- TiTeSe4 [C2/m]: optB86b-vdW crystallographic density Dx 5.29 g/cm3, Fermi-level density of states 0.081 per eV per atom
- 5-micrometer layer of the 2H polytype of AlN with 3 × 10¹⁶ dopant atoms/cm³: PBE electron-phonon scattering with PBE bands corrected to HSE06, in an energy-diffusion equation electron drift velocity vd at breakdown 0.719 10⁷ cm/s
- rhombohedral BaIrF6 [R-3, No. 148]: r2SCAN volume per atom 14.3 Å3/atom; vs experiment: volume = 14.38 Å³/atom (293 K, diffraction)
- monoclinic In4TiGe3O14 [P2_1/m, No. 11]: r2SCAN volume per atom 10.7 Å3/atom
- CsCl-type LaZn [Pm-3m, No. 221]: PBE crystallographic density Dx 6.36 g/cm3, formation energy with respect to competing phases -30 meV atom⁻¹, cohesive energy per atom 2.99 eV/atom, Fermi-level density of states 1.07 per eV per atom
- orthorhombic Tl2U2O7 [Imma, No. 74], nitrogen at the oxygen position (NO): r2SCAN, against HSE06's band edges EC − ED 2.02 eV, acceptor transition level of the dopant relative to the valence-band maximum 1.37 eV, ionization energy of the deepest defect level, measured from the nearer band edge 1.37 eV
- hexagonal LaNiCu [P-6m2, No. 187]: r2SCAN crystallographic density Dx 7.29 g/cm3, formation energy with respect to competing phases 18 meV atom⁻¹, cohesive energy per atom 4.38 eV/atom, Fermi-level density of states 0.65 per eV per atom
- InP containing 10^16.3 Mg atoms/cm³, grown at 750 °C and anion richness 1 (0 = anion-poor, 1 = anion-rich): r2SCAN (remark: in holes, at the solubility limit) common logarithm of the doping limit per cubic centimetre 17.28
- cubic Hf15NbNi16Sn16 [I-43m, No. 217]: r2SCAN E_f -0.66 eV/atom
- 4H-SiC crystal grown in hydrogen (10^−2.5 bar, 2200 °C, anion share 1) with Ga incorporated at 10^19.7 cm⁻³ and then heat-treated at 1950 °C: HSE06 defect energies in mass action (remark: hydrogen from H2 or its compound with the anion, whichever gives it the lower chemical potential) log10 p (cm^-3) 17.70, decimal logarithm of the solubility in atoms per cubic centimetre 19.59, supersaturation expressed as a chemical potential difference 0.0979 eV
- Pd8P [I4/mmm], (111) surface: r2SCAN (remark: perhaps lowered by a distortion) surface energy 1.17 J/m²
- InP on InAs at +0.25% strain, cation first: PBEsol absolute barrier strain 3.81 %
- cubic ScZrAl6 [Fm-3m, No. 225]: r2SCAN magnetization M 0.00 μB per atom
- SiC: 4H-SiC with 3 H added and 1 Si removed, in charge state +1, structure 4d635a: r2SCAN energy relative to the starting structure -2.67 eV
- Si, doped with 10^19.4 cm⁻³ Ga, grown at 650 °C: r2SCAN (remark: an upper limit) log10(compensating charge concentration [cm^-3]) 12
- Rh-covered Ir(111) at a strain of −2%: PBE centre of gravity of the d band -2.09 eV, minimum site-exchange energy with the second layer -0.05 eV, OH adsorption energy minus the scaling prediction -0.03 eV, ORR overpotential 1.32 V, HER overpotential 0.28 V
- orthorhombic LuY2Pt [Pnma, No. 62]: r2SCAN crystallographic density Dx 8.37 g/cm3, formation energy with respect to competing phases 30 meV atom⁻¹, cohesive energy per atom 5.32 eV/atom, Fermi-level density of states 0.97 per eV per atom
- orthorhombic Tl2AgPS4 [C222, No. 21]: HSE06 calculated E_gap 2.07 eV
- InSnF3 [R3c]: optB86b-vdW E_f -2.09 eV/atom
- HfO2: monoclinic HfO2 with 1 Ag, 2 N and 1 H added, and 3 O removed, structure e7799b: PBEsol energy relative to the starting structure -0.17 eV
- cubic Pb2ZnTeO6 [Fm-3m, No. 225]: r2SCAN+rVV10 E_f -1.36 eV/atom
- rhombohedral NiSnGe [R-3m, No. 166]: r2SCAN E_f -0.09 eV/atom
- hexagonal Y3Ni2PdIn3 [P-62m, No. 189]: r2SCAN magnetization M 0.00 μB per atom
- monoclinic FeCoAs2 [P2_1/m, No. 11]: r2SCAN magnetization M 0.00 μB per atom